First-principles data

DFT-PBEsol run on copper(II) aluminate (space group #227), on the lattice of CuCr2O4 (remark: doubtful) finished: density of states within about 0.4 eV of the Fermi level = 0.461 states/eV per atom, spin polarisation near the Fermi level = -75.94 %, largest spin moment on one atom = 0.624 μB
DFT-PBEsol run on PbSiGe2 (space group P-4m2), on the lattice of SnSiGe2 finished: mean distance to the nearest neighbour = 2.468 Å, mean distance from the Pb site to its 4 nearest neighbours = 2.638 Å
DFT (r2SCAN) run on aluminum(III) oxide (space group #160), +1.5% biaxial strain in the (0001) plane (remark: without LO-TO splitting) finished: top optical phonon = 804 cm⁻¹ [measured: unstrained Al2O3 (corundum, R-3c): highest zone-centre phonon 751 cm⁻¹ (ceramic, Raman backscattering)]
DFT-PBEsol run on InPNi2O6 (space group R3) finished: net moment = 0.0 μB per atom
GLLB-SC run on Cd1 S2 Zn1 (space group #115), +1% uniaxial strain along [110] finished: mean electron mass = 0.19 electron masses
SevenNet-l3i5 (machine-learned potential) run on Co1 Mn1 Ni1 (space group #107) (remark: not the ground state) finished: energy of formation = 0.0 eV per atom
SevenNet-l3i5 (machine-learned potential) run on thallium bismuth diselenide (space group #166), +1% biaxial strain in the (0001) plane finished: energy relative to the unstrained cell = 0.900 meV/atom, mean in-plane stress, positive in tension = 0.470 GPa
GLLB-SC run on In1 O6 Sc3 (space group #6), at 2 GPa (remark: doubtful) finished: hole mass (harmonic mean over directions) = 1.627 m_e
SCC-DFTB (tight binding) run on hexagonal diamond Si (space group P63/mmc) finished: mean electron mass = 0.10 electron masses [measured: Si (phase not stated): electron mass 0.19 m_e (light electrons (smaller of two masses))]
DFT-PBEsol run on Ba1 C1 Pd2 Te1 (space group #99), -1% biaxial strain in the (001) plane finished: volume = 20 Å³ per atom
DFT-PBEsol run on Li2AuBi (space group F-43m), at 5 GPa finished: lattice constant a = 6.525 Å, density = 10.04 g/cm³, mean distance to the nearest neighbour = 2.825 Å, shortest distance from Bi to its first shell of neighbours = 2.825 Å, longest distance from Bi to its first shell of neighbours = 2.825 Å, change in volume = -7.190 % [measured: Li2AuBi (F-43m) at ambient pressure: a = 6.65 Å (diffraction)]
DFT-PBEsol run on Au4 C3 (space group #166) finished: lattice constant a = 3.211 Å, lattice constant c = 33.17 Å, density = 13.86 g/cm³, mean distance to the nearest neighbour = 2.093 Å, shortest distance from Au to its first shell of neighbours = 2.044 Å, longest distance from Au to its first shell of neighbours = 2.269 Å